Calculated properties

We ran GGA-PBE on SiGeO4 in Cmmm and found that its mean atomic volume is 8.9 A^3/atom.
We ran PET-OMAD-S+D3(BJ) (machine-learned potential) on defect chalcopyrite zinc gallium sulfide (+2% equibiaxial strain in (001)) and found that its mean atomic volume is 19.9 A^3/atom.
We ran PW91 on ordered Hf0.25Ti0.75Si in Pmn2_1 (-1% equibiaxial strain in (001)) and found that its mean atomic volume is 15.4 A^3/atom.
We ran GGA-PBEsol on zeta phase FeZn13 and found that its mean atomic volume is 13.7 A^3/atom. Experimentally, it has a volume of 14.66 Å³/atom (293 K, diffraction).
When lead monosulfide (PbS) in Cmcm is calculated with rev-vdW-DF2, the mean atomic volume is 26.0 A^3/atom. Experiment gives PbS (Fm-3m) a volume of 25.86 Å³/atom (120 K, diffraction).
We ran GGA-PBE on Ba2LaVO6 in I4/m and found that its mean atomic volume is 15.5 A^3/atom.
When TaNb2N3 in Amm2 (uniaxially strained by +4.5% along [010]) is calculated with MACE-MPA-0 (machine-learned potential), the mean atomic volume is 11.1 A^3/atom.
When yttrium platinum bismuth (YPtBi) in F-43m is calculated with r2SCAN meta-GGA, the mean atomic volume is 25.1 A^3/atom.
When TiMo3CN3 in P3m1 is calculated with vdW-DF-cx, the mean atomic volume is 9.9 A^3/atom.
When zirconium(IV) silicate (ZrSiO4) in F-43m is calculated with MACE-MPA-0 (machine-learned potential), the mean atomic volume is 24.1 A^3/atom. When ZrSiO4 (I41/amd) is measured, the volume is 10.94 Å³/atom (diffraction).
When LaAu2 in P6/mmm is calculated with r2SCAN meta-GGA, the mean atomic volume is 24.4 A^3/atom.
We ran RPBE on ordered Cd0.5Hg0.5S0.5Te0.5 in P4/mmm (external pressure of 1.5 GPa) and found that its mean atomic volume is 24.9 A^3/atom.
We ran DFT-LDA on NaAgS in Pnma (external pressure of 8 GPa) and found that its mean atomic volume is 16.2 A^3/atom.
We ran PET-OMat-S (machine-learned potential) on GaBP2 in P3m1 (+0.8% equibiaxial strain in (0001)) and found that its mean atomic volume is 16.2 A^3/atom.
When InAl2As3 in P3m1 (+2.4% uniaxial strain along [0001]) is calculated with GGA-PBEsol, the mean atomic volume is 24.9 A^3/atom.
When Ta3Mo5 in Pmmm (-1.5% equibiaxial strain in (010)) is calculated with GGA-PBEsol, the mean atomic volume is 15.9 A^3/atom.